| Compound | Space group | System | lab value | Functional | Result |
|---|---|---|---|---|---|
| orthorhombic ZnAl3As3Se | Pmn2_1, no. 31 | - | - | HSEsol | calculated energy gap 2.32 eV |
| cubic Ca7MgPd | F-43m, no. 216 | - | - | r2SCAN meta-GGA | intermediate principal plasma energy normalized to the largest 1; fraction of incident solar radiation absorbed by a flat surface 26 %; visible light transmittance of a film 10 nm thick 59 %; Q_LSP (−ε′/ε″) at 633 nm 1.73; spectral reflectance at 633 nm 75 %; variation of reflectance R with polarisation at 633 nm 0 points |
| tetragonal CaAlN | P4/nmm, no. 129 | - | - | r2SCAN meta-GGA | modulus of rigidity (G) 61 GPa; modulus of elasticity in tension 149 GPa |
| rhombohedral Au4Al3 | R-3m, no. 166 | - | - | r2SCAN meta-GGA | cell volume per atom 17.2 Å³/atom |
| monoclinic ordered Mg0.75Zn0.25Sb | P2_1, no. 4 | - | - | r2SCAN+rVV10 | bulk modulus B 45 GPa |
| cubic Ti3Ge | Pm-3m, no. 221 | - | - | r2SCAN+rVV10 | magnetic moment per atom 0.00 μB/atom |
| Mg14CdZnO16 | P4/mmm | (310) surface | - | r2SCAN meta-GGA | surface energy σ 1.35 J/m² |
| trigonal NaNbO3 (sodium niobium oxide) | P-31c, no. 163 | - | NaNbO3 (Pbcm): smallest direct gap = 4.45 eV (295 K, spectroscopic ellipsometry), band gap = 3.48 eV; NaNbO3 (orthorhombic, Pbcm): density = 4.55 g/cm³ | r2SCANh | calculated smallest valence-to-conduction band separation at the same k-point 5.14 eV; calculated band gap with SOC 5.07 eV; crystallographic density D_x 4.20 g/cm3; formation energy ΔE_cp relative to the most competing phases 45 meV atom⁻¹ |